DFT results

LDA predicts that ScZrCoZn (P4mm) has a calculated band gap of 0.0 eV.

r2SCAN predicts that hexagonal hafnium diboride ((10$\bar{1}$0) in-plane biaxial strain of +1.5%) has a volume of 10 Å³/atom. When unstrained HfB2 (P6/mmm) is measured, the volume is 9.90 Å³/atom (diffraction).

PBEsol gives Al3BSbAs3 (Amm2) a hole mass (harmonic mean over directions) of 0.224 m_e, a shear modulus (Hill average) of 44.93 GPa, a Young's modulus (Hill average) of 112.6 GPa, a highest zone-centre vibration of the computed cell of 541.6 cm⁻¹, an energy of mixing from Al3BSb4 and Al3BAs4 in the Amm2 structure of -46.64 meV/atom and a Poisson's ratio (Hill average) of 0.253.

HSE06 gives ScCuSe2 (R-3m) an energy of formation of -1.3 eV/atom.

r2SCAN predicts that BaTiMnSb$_2$O (Pmmm) has an energy of formation of -1.3 eV/atom.

PBEsol gives Sc$_2$InAl$_3$N$_6$ (P3m1) a calculated band gap of 1.2 eV.

PBEsol predicts that AlCu (Cm) has an electron-phonon coupling constant λ of 0.226 and an electrons' mean free path at 300 K of 19.28 nm.

PBEsol gives TaNb$_5$Cd$_3$Ag (Amm2) a volume of 18 Å³/atom.

r2SCAN+SOC gives Cd$_4$Cu (I4/mmm) a density of states within about 0.2 eV of the Fermi level of 0.330 states/eV per atom.

PBEsol gives Ti2Ga (P63/mmc) a density of states within about 0.2 eV of the Fermi level of 1.152 states/eV per atom, a shear modulus (Hill average) of 69.28 GPa, a Young's modulus (Hill average) of 176.7 GPa, an elastic constant C11 of 230.0 GPa, an elastic constant C12 of 114.1 GPa and an elastic constant C13 of 63.75 GPa.

DD-RSH-CAM gives Sn$_2$Pb$_2$S$_2$TeSe (Pm) (-1.2% uniaxial strain parallel to [100]) a calculated band gap of 1.0 eV.

MACE-MPA-0 (machine-learned potential) gives Ag2Zn5Al (I4/mmm) an elastic constant C44 of 14.31 GPa, a Poisson's ratio (Hill average) of 0.396, a longitudinal speed of sound in a polycrystal of 3.533 km/s, a transverse speed of sound in a polycrystal of 1.465 km/s and an elastic Debye temperature of 197.5 K.